DFT results

Calculations on Cu3Be2O5 [P42/mmc] with r2SCAN+U yield a volume of 9 Å³ per atom.

Calculations on SrGa2Sn3 [Pnma] with r2SCAN yield a volume of 28 Å³ per atom.

Calculations on LaAg3SnO5 [P21/c, monoclinic] with r2SCAN+rVV10 yield a volume of 15 Å³ per atom.

Calculations on AlGe3N5 [P63/mmc, hexagonal] with r2SCAN yield a volume of 12 Å³ per atom.

Calculations on TcMn4Os3 [P-6m2] with r2SCAN yield a volume of 14 Å³ per atom.

With r2SCAN+rVV10, we obtain for IrSF [P61, hexagonal] a volume of 16 Å³ per atom.

Calculations on Th3SbAs3 [P-4, tetragonal] with r2SCAN+rVV10 yield a volume of 26 Å³ per atom.

With r2SCAN+U, we obtain for Na2FeOsO6 [P21/c] a volume of 11 Å³ per atom.

Calculations on Mg2Al2O5 [C2/m] with r2SCAN yield a volume of 9 Å³ per atom.

Calculations on SrCo2GeO6 [P-31m, trigonal] (nonmagnetic calculation) with r2SCAN+U yield a volume of 12 Å³ per atom.

With r2SCAN, we obtain for TaNbSi2N6 [Cm, monoclinic] a volume of 11 Å³ per atom.

Calculations on SrAgNbO4 [Pmc21, orthorhombic] with r2SCAN yield a volume of 15 Å³ per atom.

Calculations on SrAg2F4 [P4/nmm, tetragonal] with r2SCAN+rVV10 yield a volume of 14 Å³ per atom.

With r2SCAN, we obtain for ScW [P4/mmm, tetragonal] a volume of 19 Å³ per atom.

With r2SCAN+rVV10, we obtain for Ta2SiO7 [C2, monoclinic] a volume of 12 Å³ per atom.

With r2SCAN, we obtain for La2Ge2VN5 [P-4, tetragonal] a volume of 17 Å³ per atom.

With r2SCAN+rVV10, we obtain for TiP [I41md, tetragonal] a volume of 16 Å³ per atom.

With r2SCAN+D4, we obtain for C14H8N2Se [P21, monoclinic] a volume of 11 Å³ per atom.

With r2SCAN+rVV10, we obtain for LaGeO2(PO4) [Pc, monoclinic] a volume of 12 Å³ per atom.

Calculations on Chevrel-phase Mo3S4 with r2SCAN+rVV10 yield a volume of 19 Å³ per atom. Experimentally, it has a volume of 18.99 Å³/atom (diffraction).

With r2SCAN+rVV10, we obtain for Au2RuSe3 [P21, monoclinic] a volume of 21 Å³ per atom.

Calculations on Co4Sn5 [C2/m] (no spin) with r2SCAN yield a volume of 17 Å³ per atom.

Calculations on TiBe3O [P3, trigonal] with r2SCAN yield a volume of 10 Å³ per atom.

With r2SCAN+rVV10, we obtain for Mn3Se2S [Cmc21, orthorhombic] a volume of 23 Å³ per atom.

With r2SCAN+rVV10, we obtain for V2SiSe5 [P-1] a volume of 23 Å³ per atom.

Calculations on Y2ZnRuO6 [P21/m] with r2SCAN yield a volume of 12 Å³ per atom.

With r2SCAN, we obtain for TlPr2MnTe5 [P-1, triclinic] a volume of 33 Å³ per atom.

With r2SCAN, we obtain for Mn3Al2Si [C2/m, monoclinic] a volume of 13 Å³ per atom.

With r2SCAN+rVV10, we obtain for Ga2TaTe5 [P21/m] a volume of 33 Å³ per atom.

With HSE06, we obtain for Ra2LaMoO6 [C2/m, monoclinic] a volume of 16 Å³ per atom.

With r2SCAN+rVV10, we obtain for Ti2MoAs5 [Cm] a volume of 18 Å³ per atom.

Calculations on Hg2O [Cmcm, orthorhombic] with r2SCAN+rVV10 yield a volume of 19 Å³ per atom.